Computed values

MnAg8 in I4/mmm | GGA-PBEsol (remark: not the ground state) | volume: 16.5 Å³ per atom
MgCd3SeTe3 in P3m1, +1.5% [11-20] uniaxial strain | PET-MAD-S 1.6 (machine-learned potential) | volume: 33.4 Å³ per atom
BaSr2CaTa2O9 in P-3m1 | r²SCAN | volume: 14.2 Å³ per atom
LaCuSi in P63/mmc | PET-OMat-S (machine-learned potential) | volume: 21.4 Å³ per atom; vs observed: volume 21.41 Å³/atom (diffraction)
Ba4P2IBr in P2/m | HSE | volume: 39.3 Å³ per atom
Hf2ZrS4Se2 in P3m1 | r²SCAN+D3(BJ) | volume: 23.4 Å³ per atom
Pb2In2O5 in P4/mmm | SCAN+rVV10 | volume: 15.4 Å³ per atom
HgZn4S2Se3 in R3m | HSE | volume: 23.0 Å³ per atom
HgGeSb2 in R-3m | LAK | volume: 28.1 Å³ per atom
CdAc2O4 in I4/mmm | N12 | volume: 16.5 Å³ per atom
HfNi6Sb in P4/mmm | TM | volume: 12.4 Å³ per atom
ZrTi2GeO8 in I-4 | PBEsol0 | volume: 9.7 Å³ per atom
GaTe in R-3m | LDA | volume: 29.3 Å³ per atom; vs observed: GaTe (C2/m): volume 29.94 Å³/atom (diffraction)
Al2SiTe in I-42d | GGA-PBEsol | volume: 26.2 Å³ per atom
Rb2InBiI6 in R3, at 1 GPa | mBEEF | volume: 46.1 Å³ per atom
monoclinic AlNbO4 in C2/m | r²SCAN | volume: 11.8 Å³ per atom
In4AlP5 in R3m | GGA-PBEsol | volume: 24.3 Å³ per atom
LiMgPtSb in F-43m | PET-OMAD-S (machine-learned potential) | volume: 16.8 Å³ per atom
PdInSn in P63mc | r²SCAN+rVV10 | volume: 22.0 Å³ per atom
MgGeN2 in R3m, +0.5% [0001] uniaxial strain | r²SCAN50 | volume: 11.5 Å³ per atom
Na2WO2F4 in C2/m | vdW-DF2 | volume: 15.8 Å³ per atom; vs observed: Na2WO2F4 (Pbcn): volume 13.99 Å³/atom (diffraction)
AlN, +1% [0001] uniaxial strain | GGA-PBEsol | volume: 10.5 Å³ per atom; vs observed: unstrained AlN (P63mc): volume 10.43 Å³/atom (diffraction)
MoTe2 in P-6m2 | rVV10 | volume: 29.0 Å³ per atom; vs observed: MoTe2 (P63/mmc): volume 24.96 Å³/atom (diffraction)
ScAuPtZn in F-43m | PET-OMat-S (machine-learned potential) | volume: 17.1 Å³ per atom
TaZrMo2P4 in Pmm2 | LDA | volume: 15.2 Å³ per atom
Zr3Sn in Pm-3m | SevenNet-l3i5 (machine-learned potential) | volume: 22.4 Å³ per atom; vs observed: Zr3Sn (Pm-3n): volume 22.31 Å³/atom (diffraction)
BaAs in P-6m2 | GGA-PBEsol | volume: 34.9 Å³ per atom
Au4Pb4BiSb3 in P-43m | HSE | volume: 27.6 Å³ per atom
Pd3Cu in P63/mmc | HSEsol+SOC | volume: 13.8 Å³ per atom
Ti4Ta4CrMo in P-1 | HSE | volume: 16.7 Å³ per atom
Mg2SSe in P-4m2 | PET-OMAD-S (machine-learned potential) | volume: 24.6 Å³ per atom
TiTaCoAl5 in P4/mmm | GGA-PBEsol (remark: not the ground state) | volume: 15.1 Å³ per atom